Computed values

Ni3In2Sb2 (C2/m), +3% biaxial strain in the (001) plane
functional: PBEsol
mean atomic volume: 18.3 Å^3/atom

RuFe3Sn4 (R3)
functional: PBE
net spin moment: 0.63 Bohr magnetons per atom

In2Al2Sb3As (R3m)
functional: PBE
remark: without LO-TO splitting
highest phonon wavenumber at q = 0 (without LO–TO splitting): 336 cm^-1

wurtzite gallium nitride
functional: GFN1-xTB (tight binding)
mean atomic volume: 13.0 Å^3/atom
observed: volume = 11.52 Å³/atom (diffraction)

Ti4AlSiC2 (Pm), at 15 GPa
functional: PBEsol
mean density of states in a window of roughly ±0.2 eV centred on EF: 0.397 states/eV per atom

MnFeCo3Ni3 (P-4m2)
functional: PET-OMat-S (machine-learned potential)
lowest q = 0 optical phonon frequency ν_opt (minus sign if imaginary): 156.7 cm^-1

V2N (divanadium nitride) (I41/amd), on the lattice of Mo2N
functional: PBEsol
theoretical electronic band gap: 0.00 eV

Ga5BP6 (Cm)
functional: PET-MAD-S 1.6 (machine-learned potential)
formation energy per atom: -0.44 eV atom⁻¹

MnB2ZrO6 (R-3)
functional: PBEsol
net spin moment: 0.50 Bohr magnetons per atom

In2NP (P3m1)
functional: PBEsol
remark: without LO-TO splitting
highest phonon wavenumber at q = 0 (without LO–TO splitting): 487 cm^-1

HgZn2Sn3P6 (P-4m2), -1% biaxial strain in the (110) plane
functional: PET-MAD-S 1.6 (machine-learned potential)
energy relative to the unstrained structure: 1.509 meV atom⁻¹
half-trace of the in-plane stress tensor (compression negative): -0.994 GPa

CdBrI, two-dimensional (2D) nanosheet, +1.6% biaxial strain in its plane
functional: PBEsol
lowest q = 0 optical phonon frequency ν_opt (minus sign if imaginary): 60.99 cm^-1

In2GaAlSe6 (R3), +0.75% uniaxial strain along [0001]
functional: PBEsol
mean atomic volume: 23.2 Å^3/atom

MgCdNi4O8 (I-4m2)
functional: PET-OMat-S (machine-learned potential)
lowest q = 0 optical phonon frequency ν_opt (minus sign if imaginary): 121.7 cm^-1

magnesium metasilicate ilmenite, +3% biaxial strain in the (0001) plane
functional: PW91
energy relative to the unstrained structure: 25.24 meV atom⁻¹
half-trace of the in-plane stress tensor (compression negative): 14.07 GPa

Li2GeWTe6 (R3)
functional: PET-MAD-S 1.6 (machine-learned potential)
remark: without LO-TO splitting
highest phonon wavenumber at q = 0 (without LO–TO splitting): 334 cm^-1

SnSi4C3Ge2 (P3m1), at 2.5 GPa
functional: PBEsol
mean density of states in a window of roughly ±0.2 eV centred on EF: 0.149 states/eV per atom

VCrCl6, two-dimensional (2D) nanosheet, -1% uniaxial strain in its plane, at right angles to a shortest lattice vector
functional: HSE06
net spin moment: 0.62 Bohr magnetons per atom

Ga4Al3P7 (R3m)
functional: PET-MAD-S 1.6 (machine-learned potential)
G_VRH: 48.16 GPa
VRH Young's modulus: 120.2 GPa
polycrystalline Poisson's ratio ν (Hill average): 0.247
Vickers hardness (empirical model): 7.272 GPa
longitudinal sound velocity vl (polycrystalline): 6.534 km s⁻¹
polycrystalline shear wave velocity: 3.786 km s⁻¹

Ag9InSbBi (P3m1)
functional: PBE
mean density of states in a window of roughly ±0.4 eV centred on EF: 0.309 states/eV per atom

TiTa2NbO8 (Cmmm)
functional: r2SCAN
formation energy per atom: -2.93 eV atom⁻¹

HfZrGe2O8 (I-4), -0.8% biaxial strain in the (001) plane
functional: HSE06@PBE
theoretical electronic band gap: 5.88 eV

AlGaN2 (P4/mmm), +1% uniaxial strain along [110]
functional: PBE+D3
theoretical electronic band gap: 0.90 eV

CuPt-ordered GaAlAs2, +1.5% uniaxial strain along [0001]
functional: PBEsol
mean transverse strain ε_trans: -0.298 %